Simulation summary

formula & symmetry & system & observed & functional & remark & result \\
\hline
ScAl$_{3}$N$_{4}$ & Pm & - & - & PBEsol & - & hole mass (harmonic mean over directions) 2.995 m_e \\
CdSnSb$_{2}$ & R3m & -4.5% biaxial strain in (0001), no Poisson relaxation & - & revTPSS & - & density of states within about 0.2 eV of the Fermi level 0.196 states/eV per atom; mean Fermi velocity 5.562 10⁵ m/s \\
CrTiHfN$_{3}$ & P3m1 & +1% biaxial strain parallel to (0001) & - & PBE & - & strain normal to the (0001) plane -0.903 % \\
barium diselenide & I4/mmm & - & BaSe2 (C2/c): volume 33.10 Å³/atom (diffraction) & PBE & - & volume 36.7 Å³ per atom \\
hcp Cd & P63/mmc & -1% biaxial strain in the (0001) plane & - & MACE-MPA-0 (machine-learned potential) & without LO-TO splitting & top optical phonon 83 cm⁻¹ \\
ZnBiF$_{6}$ & R-3 & -1.2% [0001] uniaxial strain & - & PBE & - & volume 17.2 Å³ per atom \\
barium tellurite & P2$_{1}$/m & - & - & r2SCAN & doubtful: it includes the strain energy of another functional's geometry & energy of formation -2.15 eV per atom \\
antiperovskite Cr$_{3}$GaN & - & - & - & PBEsol & - & volume 10.8 Å³ per atom \\
Mn$_{3}$Co$_{2}$Pt$_{5}$ & P2/m & - & - & PBE & - & lattice constant a 4.612 Å; lattice constant b 2.796 Å; lattice constant c 11.11 Å; density 14.63 g/cm³; mean distance to the nearest neighbour 2.670 Å; β of the conventional cell 94.68 ° \\
CdMg$_{3}$O$_{4}$ & Pm & - & - & r2SCAN & doubtful: it includes the strain energy of another functional's geometry & energy of formation -2.42 eV per atom \\
HfNb3Si4 & Pmmm & at 16 GPa & - & PET-MAD-S 1.6 (machine-learned potential) & - & volume 14.7 Å³ per atom \\
PtCd$_{3}$Se$_{3}$Te & P4/mmm & in the PtGe$_{3}$Se$_{3}$Te lattice & - & PBEsol & - & mean distance to the nearest neighbour 2.726 Å; mean distance from the Cd site to its 6 nearest neighbours 2.754 Å \\